tetragonal ZnCu2Sc3 in P4/mmm, tetragonal, point defect Hg_Zn, 1 in every 4 substituted by vdW-DF-cx → density of states within about 0.4 eV of the Fermi energy 0.828 states/eV per atom
monoclinic PtVS4 in C2/m, monoclinic, neutral point defect S_Pt, 36-atom host supercell, chemical potentials taken from the elemental phases by SevenNet-l3i5 (machine-learned potential) (remark: doubtful: it includes the strain energy of another functional's geometry) → formation enthalpy 2.2 eV
orthorhombic ZnAg2SiS4 in Pmn21, orthorhombic, (110) facet, 10.0 Å thick film by mBEEF (remark: doubtful: it includes the strain energy of another functional's geometry) → surface energy 0.2 J m-2
triclinic Y2LaPS2 in P1, triclinic by r²SCAN → average nearest-neighbor distance around La (CN = 6) 2.914 Å
rhombohedral Sc2Ge3S3Te3 in R3m, rhombohedral by r2SCAN+rVV10 → a 3.880 Å, c lattice constant 63.32 Å
orthorhombic GaEu3O6 in Cmc21, orthorhombic by PBEsol → a 8.975 Å, length of lattice vector b 11.28 Å, c lattice constant 5.460 Å; vs measured: a = 9.028, b = 11.342, c = 5.495 Å (diffraction, on the paper's own axes)
monoclinic BiIn4Ag in Pm, monoclinic, point defect Pb_In (site 3 of 4), dopant: Pb, 25% by PBEsol → a 6.703 Å, length of lattice vector b 3.398 Å, c lattice constant 6.848 Å, mean distance between the dopant and its 12 nearest neighbours 3.480 Å, volumetric strain based on volume per atom 2.549 %
Zr2NbAg, (110) film, about 7 Å thick, with Au for the outermost Ag by r²SCAN → density of states within about 0.2 eV of the Fermi energy 1.345 states/eV per atom
Lu2ScCuO6 in P-1 by r²SCAN → calculated VBM–CBM gap 0.8 eV
monoclinic Hf2Ti5C2N5 in C2/m, monoclinic, neutral point defect Va_Hf, 42-atom host supercell, chemical potentials taken from the elemental phases by r²SCAN → formation enthalpy 4.3 eV
monoclinic ordered MoS1.4Se0.2Te0.4 in Cm, monoclinic by r2SCAN+D3(BJ) → conduction-band effective mass 0.69 m0
tetragonal Nb2TiSb in P42/mmc, tetragonal, point defect In_Sb, 1 in every 8 substituted by r²SCAN → density of states within about 0.4 eV of the Fermi energy 1.060 states/eV per atom
orthorhombic Ga2Cu3Y in Cmmm, orthorhombic, neutral point defect Va_Y, 36-atom host supercell, chemical potentials taken from the elemental phases by HSE06 (remark: doubtful: it includes the strain energy of another functional's geometry) → formation enthalpy 3.9 eV
Ca2Mg5As3N2 in I4/mmm, neutral C interstitial, 24-atom cell, from the pure elements by r²SCAN → formation enthalpy 2.3 eV
rhombohedral NiPtTi2Si2 in R3m, rhombohedral, neutral point defect Pt_Ti (10-fold site), 24-atom host supercell, chemical potentials taken from the elemental phases by LAK (remark: doubtful: it includes the strain energy of another functional's geometry) → formation enthalpy 3.7 eV
hexagonal SnIrNp in P-62m, hexagonal, (10-10) facet, 19.0 Å thick film by optPBE-vdW → density of states within about 0.2 eV of the Fermi energy 1.840 states/eV per atom, spin polarization near EF 76.74 %, largest on-site spin moment 3.714 μ_B